Simulation summary

* PtRhCu$_{2}$ (Cmmm): HISS volume per atom 13 Å^3/atom
* SrCa$_{2}$SSe$_{2}$ (Immm): QSGW theoretical electronic band gap 4.2 eV
* Pt$_{5}$AgSi (P4/mmm): MS-PBEl volume per atom 15 Å^3/atom
* Ba$_{2}$Sr$_{2}$Ag (P4/mmm), with the lattice vectors of Ba$_{2}$Sr$_{2}$Cu: DFT-PBEsol intrinsic resistivity at 300 K 72 uOhm cm
* HfAuAg (I4mm): DFT-PBEsol ρ$_{0}$ × λ (∥ c) 43.56 10⁻¹⁶ Ω m²
* YCoH$_{6}$ (R-3m): vdW-DF2 theoretical lowest direct band-gap energy E$_{dir}$ 1.857 eV
* Zr$_{2}$FeAl$_{3}$ (R-3m): EAM (force field) (remark: doubtful: it relaxed to a cell whose proportions differ from the given one's by over 8%) volume per atom 17 Å^3/atom
* SO$_{2}$ (P2$_{1}$): HSE06+D3 (remark: doubtful: two programs disagree under rVV10) lattice parameter a 4.123 Å
* Mg$_{2}$PbS$_{3}$ (P-3m1), biaxially strained by -1% in the (0001) plane: DFT-HSE06 theoretical lowest direct band-gap energy E$_{dir}$ 2.772 eV
* WMoS$_{4}$ (R3m): r²SCAN+rVV10 (remark: without LO-TO splitting) highest-frequency Γ mode without LO–TO splitting 472 cm⁻¹
* LaSi3 (Pmmn): vdW-DF-C09 (remark: doubtful: it includes the strain energy of another functional's geometry) E$_{form}$ -0.3 eV per atom
* YAu (P6$_{3}$/mmc): MACE-MPA-0 (machine-learned potential) volume per atom 26 Å^3/atom; vs measured: YAu (Pm-3m): volume = 22.54 Å³/atom (diffraction)
* Ni$_{3}$InAl$_{2}$ (P4/mmm): PET-OMat-S (machine-learned potential) (remark: without LO-TO splitting) highest-frequency Γ mode without LO–TO splitting 342 cm⁻¹
* Ba$_{2}$TaNO$_{3}$ (Cmcm): DFT-PBEsol (remark: without LO-TO splitting) highest-frequency Γ mode without LO–TO splitting 922 cm⁻¹
* In$_{2}$ZnGeN$_{4}$ (Pm): HISS theoretical electronic band gap 1.9 eV
* Ag$_{2}$NiSn (P4/mmm): DFT-PBEsol E$_{form}$ 0.0 eV per atom
* HfZrO$_{4}$ (P2/c): PET-OMat-S (machine-learned potential) lattice thermal conductivity (κ$_{xx}$ + κ$_{yy}$ + κ$_{zz}$)/3 at 300 K 11.39 W m⁻¹ K⁻¹, Tr(κ$_{L}$)/3 at 300 K with zero isotopic mass variance 11.45 W m⁻¹ K⁻¹
* W2O3 (R-3c): HSEsol+SOC mean density of states in a window of roughly ±0.4 eV centred on E$_{F}$ 0.073 states/eV per atom
* CsCl-type RhY: DFT-PBEsol (remark: without LO-TO splitting) highest-frequency Γ mode without LO–TO splitting 146 cm⁻¹
* MnPd$_{2}$PtO$_{6}$ (Cmmm), biaxially strained by +1.5% in the (001) plane: TASK theoretical electronic band gap 0.0 eV
* Mg$_{2}$HgZnS$_{4}$ (R3m): DFT-r2SCAN E$_{form}$ -1.1 eV per atom
* Sb$_{2}$SSe$_{2}$ (C2/m): HSE06+D3(BJ) E$_{form}$ -0.3 eV per atom
* CsRbCaCl$_{2}$Br$_{2}$ (I4mm): DFT (LDA) (remark: doubtful: it includes the strain energy of another functional's geometry) E$_{form}$ -2.3 eV per atom
* In3AlP3Sb (Pmm2), +3% biaxial strain in the (100) plane: optB88-vdW energy difference ΔE with respect to the unstrained lattice 16.47 meV atom⁻¹, mean in-plane normal stress in the tension-positive convention 3.023 GPa
* TiCoCuAl (Pmmm): EAM (force field) (remark: doubtful: it relaxed to a cell whose proportions differ from the given one's by over 8%) lowest q = 0 optical phonon frequency ν$_{opt}$ (minus sign if imaginary) -68.24 cm⁻¹
* Ga$_{2}$Al$_{2}$N$_{3}$As (Pm): DFT-HSE06 volume per atom 13 Å^3/atom
* NaPbH (P2$_{1}$/m): DFT-PBEsol lowest q = 0 optical phonon frequency ν$_{opt}$ (minus sign if imaginary) 60.82 cm⁻¹
* chalcopyrite CdSnSb$_{2}$: SG4 volume per atom 34 Å^3/atom
* Zr$_{4}$RhCu (Cmmm): DFT-HSE06 (remark: without LO-TO splitting) highest-frequency Γ mode without LO–TO splitting 232 cm⁻¹
* CsBiSeTe (R3m): DFT-PBEsol volume per atom 36 Å^3/atom
* VMo$_{4}$ (R-3m): DFT-PBEsol lowest q = 0 optical phonon frequency ν$_{opt}$ (minus sign if imaginary) 211.8 cm⁻¹, phonon-limited in-plane resistivity ρ$_{ab}$ at 300 K 5.208 uOhm cm, phonon-limited electrical resistivity ρ$_{c}$ at 300 K 5.311 uOhm cm, electron-phonon coupling strength λ 0.277, electronic mean free path at T = 300 K 15.40 nm
* Hf$_{3}$ZnAl$_{3}$Si$_{2}$ (P-62m): PET-OMat-S (machine-learned potential) (remark: without LO-TO splitting) highest-frequency Γ mode without LO–TO splitting 387 cm⁻¹